Computed values

Compound; Symmetry; measured; Functional; Remark; Bulk modulus B [GPa]
zincite (ZnO); -; bulk modulus 139.4 GPa (wurtzite); rVV10; -; 131
KPb2Cl5; P2_1/c; -; revTPSS; it relaxed far from the starting structure; 23
filled skutterudite CeOs4P12; -; bulk modulus 150 GPa (filled skutterudite, LaFe4P12 type, x-ray diffraction); optB88-vdW; -; 168
perovskite YTiO3; -; bulk modulus 163 GPa (orthorhombic perovskite (GdFeO3 type), 295 K, synchrotron powder XRD in diamond-anvil cell); RPBE; -; 168